Calculated properties

According to AM05, cubic LiI has an isotropic shear modulus of 13.1 GPa, an isotropic Young's modulus of 32.0 GPa, an isotropic Poisson's ratio of 0.221, an elastic constant C11 of 34.7 GPa, an elastic constant C12 of 11.4 GPa and an elastic constant C13 of 11.4 GPa. As measured, it has a shear modulus of 10.89 GPa (NaCl structure, polycrystal, 298 K, Voigt-Reuss-Hill average of single-crystal constants, from single-crystal elastic constants), a Young's modulus of 27.45 GPa (NaCl structure, polycrystal, 298 K, Voigt-Reuss-Hill average of single-crystal constants, from single-crystal elastic constants), a Poisson's ratio of 0.261 (rock salt, single crystal, 295 K, Hill average of single-crystal constants, ultrasonic pulse), a C11 of 28.5 GPa (single crystal, 298 K) and a C12 of 14 GPa (rock salt, single crystal).
At the vdW-DF2 level, Heusler Co₂TiSn [No. 225] shows a spin moment of Co of 1.08 μB and a spin moment of Ti of 0.05 μB. Experimentally, it has an ordered moment of 1.03 μB (for Co, Moment per Co).
At the MS2 level, Mn3B4 [Immm] shows a net magnetic moment of 0.89 μB/atom.
At the PBE0 level, rock-salt CoO [No. 225] (remark: of the electrons alone, at long wavelengths) shows a refractive index of 2.21 and a birefringence of 0.000. Experimentally, CoO (Fm-3m) has a refractive index of 2.33 (B1, at 589 nm).